Compound  Symmetry  Case  experiment  Theory  Remark  Result
CoMnV6  Amm2  -  -  HISS  doubtful: it includes the strain energy of another functional's geometry  relative energy vs. P4/mmm ordering 2.924 meV atom⁻¹
AlIn5As4Sb2  Pmm2  -  -  r2SCAN  -  formation energy per atom -0.3 eV per atom
cadmium iron oxide  Imma  -  -  HSE03  -  speed of sound (shear waves, polycrystal) 3.348 km s⁻¹; Debye temperature from elastic wave velocities 493.3 K
L21 GaCo2Fe  -  -  -  HSE06  -  Debye temperature from elastic wave velocities 400.4 K
Cs2RbKCd4P4  C2/m  +1% biaxial strain in the (010) plane  -  PBEsol  doubtful: the gap is so narrow that the bands may be inverted  directionally averaged hole effective mass (harmonic mean) 0.065 m₀
C6H4BrN3  Fdd2  -  -  rVV10  doubtful  electron effective mass 1.26 m₀
Co7Pd2  P-62m  -  -  r2SCAN  -  speed of sound (shear waves, polycrystal) 1.538 km s⁻¹; Debye temperature from elastic wave velocities 228.2 K
GaAlZn2Ag2S6  P1  -  -  PBEsol  -  electron effective mass 0.17 m₀
NbCu3  Pm-3m  on the lattice of NbRu3  -  PBEsol  doubtful  density of states within about 0.2 eV of the Fermi energy 1.545 states/eV per atom; maximum spin magnetic moment on a single atom 0.747 Bohr magnetons
PbMg2Se2Te  P3m1  -  -  r2SCAN0  -  calculated VBM–CBM gap 2.0 eV
SnAg2BaSe3Te  P1  -2% biaxial strain in the (001) plane  -  PBEsol  -  strain energy per atom 3.441 meV atom⁻¹; avg. in-plane stress (+ = tension) -0.948 GPa
MgHfNi4  F-43m  -  -  r2SCAN  -  atomic volume 13 Å³ per atom
ScBaO6I  P312  -  -  PBEsol  -  formation energy per atom -2.1 eV per atom
Pb7Nb10  P-31m  -  -  PET-OMat-S (machine-learned potential)  -  formation energy per atom 0.3 eV per atom
RuAl2  I4/mmm  +2% uniaxial strain along [110]  -  SCAN  -  strain energy per atom 5.256 meV atom⁻¹; applied uniaxial stress (σ > 0 for tension) 6.156 GPa
SnMn3Ge2  P6/mmm  -  -  PBEsol  -  second-order elastic constant C44 79.42 GPa; isotropic Poisson ratio (VRH) 0.243; longitudinal sound velocity vl (polycrystalline) 5.822 km s⁻¹; speed of sound (shear waves, polycrystal) 3.390 km s⁻¹; Debye temperature from elastic wave velocities 449.9 K
CrAg3H6  C2/m  -  -  PET-OMat-S (machine-learned potential)  doubtful: it relaxed to a cell whose proportions differ from the given one's by over 8%; without LO-TO splitting  maximum zone-center phonon frequency (no LO-TO splitting) 1606 cm-1
AuInS2  P42/m  -  -  PBEsol  doubtful: it relaxed to a cell whose proportions differ from the given one's by over 8%  atomic volume 29 Å³ per atom
1T-niobium disulphide  -  -  -  r2SCAN+D3(BJ)  -  atomic volume 19 Å³ per atom
Au2Rh3IrLa4  Cm  +2.25% uniaxial strain along [100], other dimensions held  -  r2SCAN  -  density of states within about 0.2 eV of the Fermi energy 0.638 states/eV per atom; strain energy per atom 3.712 meV atom⁻¹; applied uniaxial stress (σ > 0 for tension) 2.304 GPa
CoFeSe  P-3m1  -  -  rev-vdW-DF2  -  net magnetic moment μ 1.1 μB/atom
Hg7MgS5Se3  P3m1  -  -  PBEsol  -  formation energy per atom -0.3 eV per atom
WNbS5  P21/m  -  -  HSE06  -  density of states within about 0.4 eV of the Fermi energy 0.091 states/eV per atom
TiCuPbH6  F-43m  -  -  PBEsol  -  atomic volume 11 Å³ per atom
TaTi3C4  Pm-3m  on the lattice of Hf3TaC4  -  PET-MAD-S 1.6 (machine-learned potential)  -  B0 159 GPa
rhodochrosite (MnCO3)  R-3c  +1% uniaxial strain along [0001]  unstrained MnCO3 (rhodochrosite, R-3c): a = 4.777, c = 15.664 Å, density = 3.6 g/cm³ (mean specific gravity of gem material)  r2SCAN  -  lattice parameter a 4.763 Å; lattice parameter c 15.67 Å; ρ_calc 3.720 g/cm3; mean nearest-neighbour distance 1.471 Å; shortest O–neighbor distance in the first coordination shell 1.292 Å; longest center-to-vertex distance in the O coordination polyhedron 1.292 Å
C5H8F4N2O  C2/c  +1.5% biaxial strain in the (001) plane  -  HSE06+D3(BJ)  -  calculated VBM–CBM gap 6.4 eV
Cu3Ti4Nb2  P-3m1  -  -  SevenNet-l3i5 (machine-learned potential)  -  atomic volume 15 Å³ per atom
In4Fe4Co4Zr3Hf  P-43m  -  -  PBEsol  -  modulus of rigidity (Hill average) 90.22 GPa; E_VRH 231.1 GPa; second-order elastic constant C11 280.0 GPa; second-order elastic constant C12 123.5 GPa; second-order elastic constant C44 99.23 GPa; isotropic Poisson ratio (VRH) 0.281
SnCd6S3Se4  R3m  -  -  PET-OMAD-S (machine-learned potential)  -  atomic volume 22 Å³ per atom
lanthanum diselenide  P4/nmm  -  LaSe2 (P21/c): band gap = 1.06 eV (film, optical transmission)  WC  -  calculated VBM–CBM gap 0.0 eV
Ta2Li2SeTe3  P3m1  at 4 GPa  -  HSE06  -  volume change -5.590 %